With r2SCAN+D3(BJ)-ATM, we obtain for LaLuO3 (space group Pmn21) a static dielectric constant of 27.5. In the lab, LaLuO3 (perovskite, Pnma) shows a static permittivity of 22 (single crystal).
Calculations on BaMgPtO3 (space group C2/m) with DFT-PBEsol (remark: doubtful) yield a static dielectric constant of 15.0.
With DFT-r2SCAN, we obtain for K3La3S3Te2Se (space group Cm) a static dielectric constant of 12.4.
With DFT (LDA), we obtain for CaMgS2 (space group Cmcm) a static dielectric constant of 18.6.
Calculations on RbO₂Cl (space group No. 63) with DFT-r2SCAN yield a static dielectric constant of 5.5.
Calculations on alpha-Ge₃N₄ (+2.4% uniaxial strain along [11-20], other dimensions held) with DFT-r2SCAN yield a static dielectric constant of 9.3. Experiment gives Ge3N4 (phase not stated) a static permittivity of 6.5 (film).
Calculations on InAl₃Zn₂O₈ (space group No. 166) with r2SCAN+D3(BJ)-ATM yield a static dielectric constant of 9.6.
With DFT-PBEsol, we obtain for Ca₄TeSF₄ (space group No. 12) (on the lattice of Ca4SeSF4) a static dielectric constant of 10.0.
With DFT-PBEsol, we obtain for SrHfO3 (space group Cmcm) (-1.5% biaxial strain in the (001) plane) a static dielectric constant of 21.4. Experiment gives unstrained SrHfO3 (orthorhombic perovskite, Pnma) a static permittivity of 26.2 (300 K, parallel-plate capacitance).
With DFT-PBEsol, we obtain for HfSnO₃ (space group No. 160) a static dielectric constant of 25.3.
Calculations on AuK₃Rb₂O₂Te (space group No. 25) with DFT-PBEsol yield a static dielectric constant of 7.9.
Calculations on Ba2MgS2Cl2 (space group I4/mmm) with DFT-r2SCAN yield a static dielectric constant of 18.1.
With DFT-PBEsol, we obtain for Mg2Cd3S2Se3 (space group R3m) (remark: doubtful) a static dielectric constant of 9.1.
Calculations on TlZnF₃ (space group No. 221) with DFT-PBEsol yield a static dielectric constant of 22.1.
With DFT-PBEsol, we obtain for CuBS2 (space group I-42d) (-1% uniaxial strain along [110]) a static dielectric constant of 9.7.
With DFT-r2SCAN, we obtain for alpha-V₂O₅ (+3% biaxial strain in the (100) plane, other dimensions held) a static dielectric constant of 17.5. Experiment gives unstrained V2O5 (Pmmn) a static permittivity of 13.84.
Calculations on Mg₄KAs₃ (space group No. 166) with DFT-PBEsol (remark: doubtful) yield a static dielectric constant of 13.7.
Calculations on Tl₂CaCl₄ (space group No. 12) with DFT-r2SCAN (remark: doubtful: the cells may differ in a second way, such as a distortion that only some of them made, so their differences needn't come from the stated change) yield a static dielectric constant of 13.3.
Calculations on Be3HgTe4 (space group P-43m) (+3% biaxial strain in the (110) plane) with DFT-PBEsol (remark: doubtful) yield a static dielectric constant of 12.1.
Calculations on NbLaBa₂O₆ (space group No. 148) with DFT-r2SCAN yield a static dielectric constant of 60.1. Experiment gives NbLaBa2O6 (phase not stated) a static permittivity of 37.4 (ceramic, at 7.2 GHz).
With DFT-r2SCAN, we obtain for Al₂Ga₃InP₄As₂ (space group No. 8) a static dielectric constant of 11.6.
Calculations on AlZn₂NaTe₄ (space group No. 121) with DFT-PBEsol (remark: doubtful) yield a static dielectric constant of 10.4.
Calculations on ZrO₂ (space group No. 137) with DFT-PBEsol (remark: doubtful: two programs disagree under PBEsol) yield a static dielectric constant of 51.7. When it is measured, the static permittivity is 26 (tetragonal, ceramic, 298 K, at 100 kHz).
With DFT-r2SCAN, we obtain for KBrF₂ (space group No. 194) a static dielectric constant of 5.2.